DFT results

crystal & symmetry & system & theory & remark & magnetization M [μ_B/atom] & lab value \\
\hline
RbMoIn$_2$F$_6$ & Fm-3m & - & PBEsol & - & 0.3 & - \\
CoNi$_2$Cu & P3m1 & - & r²SCAN & - & 0.8 & - \\
chromic fluoride & R-3c & (0001) plane strained biaxially by +2.4% & PBEsol+U & - & 0.8 & - \\
Sr4MoFe3O12 & P4/mmm & -1.5% uniaxial strain along [100] & PBEsol & - & 0.5 & - \\
MnFe$_2$Pt$_4$Ni$_5$ & P4mm & - & PBE & - & 1.2 & - \\
CuCo$_2$CrO$_4$ & C2/m & (001)-plane biaxial strain: +1%, cell clamped out of plane & PBEsol & - & 0.5 & - \\
MnTaSe$_2$Te$_2$ & P-6m2 & - & HSE03 & not the ground state & 0.6 & - \\
Fe2GeSi & P21 & at 1.5 GPa & PBE & - & 0.5 & FeSi0.5Ge0.5 (alloy, P213) at ambient pressure: saturation moment per atom = 0.1 μB (polycrystal, spontaneous moment) \\
CrTiHfN$_3$ & I4mm & strained +4.5% in shear between [110] and [001] & r²SCAN & - & 0.4 & - \\
Ca4Fe6O13 & Fmm2 & - & PBE+U & - & 0.0 & - \\
CuAlSn$_2$O$_6$ & Pmm2 & - & r²SCAN & - & 0.0 & - \\
Pt$_4$GeV & P-6m2 & (0001) plane strained biaxially by +2.4% & AM05 & - & 0.2 & - \\
Fe$_2$PtNi & Pmmm & (010) plane strained biaxially by -1.6% & LDA & - & 1.5 & - \\
MnFeGaAs & P21 & - & LDA & - & 0.8 & - \\
gamma-HMnO$_2$ & - & under 4 GPa pressure & WC & - & 0.0 & - \\
rubidium nickel trifluoride & Pm-3m & - & PBEsol & - & 0.0 & RbNiF3 (6H hexagonal perovskite, P63/mmc): saturation moment per atom = 0.152 μB (4.2 K) \\
RuCuCo & Imm2 & in the RuIrCo lattice & PBE & - & 0.6 & - \\
CoNi$_2$WO$_6$ & R3 & under 2 GPa pressure & HSE03 & - & 0.3 & - \\
IrCoAl2 & P4/mmm & +2% uniaxial strain along [110], other dimensions held & PBE & - & 0.1 & - \\
WV3Se2Te6 & P3m1 & - & revPBE & - & 0.2 & - \\
VRuNiSi & I-4m2 & under 16 GPa pressure & PBEsol & - & 0.3 & - \\
hexagonal iron monogermanide & - & strained +3.6% in shear between [0001] and [1-100] & PBE & - & 0.7 & unstrained FeGe (cubic B20, P213): saturation moment per atom = 0.5 μB \\
Cr$_6$PAs$_5$ & R32 & - & PBE & - & 1.1 & - \\
FePt$_2$Ni & P4/mmm & uniaxial strain ∥ [001]: +1.2% & PBE & - & 1.1 & - \\
LaZnFeO$_4$ & R3m & - & PBEsol & - & 0.6 & - \\
CrTaN$_2$ & P4/mmm & collinear AFM, moments changing sign from one (001) plane to the next & TPSS & - & 0.0 & - \\
Ba$_3$CoGaO$_6$ & R-3c & - & PBE+U & - & 0.0 & - \\
ilmenite-type MnSnO3 & R-3 & +3% biaxial strain in the (0001) plane & LDA+U & - & 0.0 & - \\
Hf$_2$ZrVSe$_8$ & P-3m1 & - & HSEsol & - & 0.1 & - \\
NaVS$_2$ & R-3m & in the NaVSe$_2$ lattice & r²SCAN & - & 0.5 & - \\
FeNi3B2 & Fmm2 & - & PBEsol & not the ground state & 0.3 & - \\
elemental iron & Fm-3m & - & PBE & doubtful & 0.0 & Fe (phase not stated): saturation moment per atom = 2.2 μB (300 K, bulk value) \\